Computed values

DFT-PBEsol gives Hf2TiCN2 (space group P-3m1) a N(E) within ~0.2 eV of E_F of 0.335 states/eV per atom, a Hill shear modulus of 186.5 GPa, a VRH-averaged elastic modulus E of 454.8 GPa, a second-order elastic constant C11 of 511.8 GPa, a second-order elastic constant C12 of 141.2 GPa and a second-order elastic constant C13 of 159.3 GPa. DFT-r2SCAN predicts that SnAgNi2 (space group Fm-3m) has a N(E) within ~0.2 eV of E_F of 0.531 states/eV per atom and an average Fermi velocity of 6.581 10⁵ m/s. DFT (LDA) gives YB6 (space group Pm-3m) (under 5 GPa pressure) a N(E) within ~0.2 eV of E_F of 0.118 states/eV per atom. rSCAN gives L12 In3Sc a N(E) within ~0.2 eV of E_F of 0.457 states/eV per atom. DFT-PBEsol predicts that Li (space group Im-3m) (at 3 GPa) has a N(E) within ~0.2 eV of E_F of 0.465 states/eV per atom, an average Fermi velocity of 8.171 10⁵ m/s, a Hill shear modulus of 4.47 GPa, a VRH-averaged elastic modulus E of 12.60 GPa, a second-order elastic constant C11 of 24.19 GPa and a second-order elastic constant C12 of 23.12 GPa. As measured, Li (bcc, Im-3m) at ambient pressure has a shear modulus of 4.23 GPa, a Young's modulus of 11.7 GPa and a C12 of 11.44 GPa (single crystal, 298 K). As measured, Li (cubic, Im-3m) at ambient pressure has a C11 of 13.5 GPa (single crystal, 298 K, adiabatic). DFT-r2SCAN gives CsCl-type AgMg a N(E) within ~0.2 eV of E_F of 0.269 states/eV per atom, an average Fermi velocity of 13.25 10⁵ m/s, a direction-averaged Drude plasma frequency of 8.603 eV and an orientationally averaged ρλ figure of merit of 9.324 10⁻¹⁶ Ω m². DFT-PBE gives B2 ZrRu (space group Pm-3m) (at 4 GPa) a N(E) within ~0.2 eV of E_F of 0.310 states/eV per atom, an average Fermi velocity of 6.812 10⁵ m/s, a direction-averaged Drude plasma frequency of 4.851 eV and an orientationally averaged ρλ figure of merit of 16.22 10⁻¹⁶ Ω m². rSCAN predicts that Ag2Lu (space group I4/mmm) has a N(E) within ~0.2 eV of E_F of 0.337 states/eV per atom and an average Fermi velocity of 6.745 10⁵ m/s. DFT-r2SCAN gives CdTi3C (space group Pm-3m) (using the Ti3AlC cell parameters) a N(E) within ~0.2 eV of E_F of 0.650 states/eV per atom. DFT-PBEsol predicts that AuHf2 (space group I4/mmm) ((001) plane strained biaxially by +0.8%) has a N(E) within ~0.2 eV of E_F of 0.372 states/eV per atom, an average Fermi velocity of 4.718 10⁵ m/s, a direction-averaged Drude plasma frequency of 3.669 eV, an ab-plane unscreened plasma frequency of 3.793 eV, a ħω_p,c of 3.407 eV and an orientationally averaged ρλ figure of merit of 19.88 10⁻¹⁶ Ω m². DFT-r2SCAN gives D022 Al3Nb (space group I4/mmm) a N(E) within ~0.2 eV of E_F of 0.116 states/eV per atom. DFT-r2SCAN gives AlB2-type MgB2 (uniaxially strained by +0.8% along [0001]) a N(E) within ~0.2 eV of E_F of 0.219 states/eV per atom, an average Fermi velocity of 8.704 10⁵ m/s, a direction-averaged Drude plasma frequency of 7.076 eV, an ab-plane unscreened plasma frequency of 7.304 eV, a ħω_p,c of 6.597 eV and an orientationally averaged ρλ figure of merit of 9.330 10⁻¹⁶ Ω m². In experiments on MgB2 (P6/mmm), the plasma energy is 6.3 eV (roughly, along c, from the spectral weight below 1.7 eV, at room temperature, by ellipsometry and reflectivity, on a single crystal). In experiments on unstrained MgB2 (P6/mmm), the plasma energy is 6.3 eV (in the basal plane, 295 K, ellipsometry and reflectivity). DFT-PBEsol predicts that hcp Sc (space group P63/mmc) has a N(E) within ~0.2 eV of E_F of 1.916 states/eV per atom, an average Fermi velocity of 2.446 10⁵ m/s, a direction-averaged Drude plasma frequency of 3.962 eV, an ab-plane unscreened plasma frequency of 3.221 eV, a ħω_p,c of 5.132 eV and an orientationally averaged ρλ figure of merit of 8.633 10⁻¹⁶ Ω m². DFT-PBE predicts that Al2RhTi (space group P-6m2) (using the TiAgAl2 cell parameters) has a N(E) within ~0.2 eV of E_F of 0.868 states/eV per atom and an average Fermi velocity of 2.993 10⁵ m/s. DFT-r2SCAN gives NbZrCN (space group P3m1) a N(E) within ~0.2 eV of E_F of 0.176 states/eV per atom and an average Fermi velocity of 4.830 10⁵ m/s. DFT-PBEsol predicts that Ru2GeTi (space group P4/mmm) (remark: doubtful) has a N(E) within ~0.2 eV of E_F of 0.280 states/eV per atom. DFT-PBEsol predicts that fcc Ir (space group Fm-3m) has a N(E) within ~0.2 eV of E_F of 0.893 states/eV per atom, an average Fermi velocity of 8.022 10⁵ m/s, a Hill shear modulus of 243.2 GPa, a VRH-averaged elastic modulus E of 604.5 GPa, a second-order elastic constant C11 of 646.6 GPa and a second-order elastic constant C12 of 264.0 GPa. Experimentally, Ir (Fm-3m) has a shear modulus of 210 GPa (fcc, 293 K), a Young's modulus of 524 GPa (bulk value), a C11 of 580 GPa (fcc, 298 K) and a C12 of 242 GPa (fcc, 298 K). r2SCAN+D3(BJ)-ATM gives D022 Al3V (uniaxial strain ∥ [110]: +4.5%, transverse dimensions constant) (remark: doubtful) a N(E) within ~0.2 eV of E_F of 0.168 states/eV per atom. DFT-PBEsol predicts that L12 TaCo3 (space group Pm-3m) has a N(E) within ~0.2 eV of E_F of 0.956 states/eV per atom, an average Fermi velocity of 2.623 10⁵ m/s, a direction-averaged Drude plasma frequency of 4.396 eV and an orientationally averaged ρλ figure of merit of 9.493 10⁻¹⁶ Ω m². PBE+SOC predicts that CuSn (space group P63/mmc) (using the AlCu cell parameters) has a N(E) within ~0.2 eV of E_F of 0.430 states/eV per atom and an average Fermi velocity of 8.871 10⁵ m/s. DFT-PBEsol gives AlAg (space group P-6m2) a N(E) within ~0.2 eV of E_F of 0.241 states/eV per atom, an average Fermi velocity of 9.846 10⁵ m/s, a Hill shear modulus of 36.19 GPa, a VRH-averaged elastic modulus E of 97.50 GPa, a second-order elastic constant C11 of 145.9 GPa and a second-order elastic constant C12 of 81.99 GPa. DFT-r2SCAN predicts that hcp Ag (space group P63/mmc) (started as hcp) has a N(E) within ~0.2 eV of E_F of 0.275 states/eV per atom, a direction-averaged Drude plasma frequency of 9.226 eV, an ab-plane unscreened plasma frequency of 9.214 eV, a ħω_p,c of 9.251 eV, an orientationally averaged ρλ figure of merit of 8.448 10⁻¹⁶ Ω m² and a basal-plane ρλ of 8.289 10⁻¹⁶ Ω m². Experimentally, Ag (Fm-3m) has a plasma energy of 9.2 eV (Drude plasma energy), a plasma energy of 9.17 eV (Drude fit to measured dielectric function) and a plasma energy of 9.2 eV (Drude fit with constant interband permittivity). DFT-r2SCAN gives Ti2AlC MAX phase (space group P63/mmc) a N(E) within ~0.2 eV of E_F of 0.321 states/eV per atom. DFT (LDA) predicts that CuAl (space group P63/mmc) has a N(E) within ~0.2 eV of E_F of 0.258 states/eV per atom and an average Fermi velocity of 7.839 10⁵ m/s.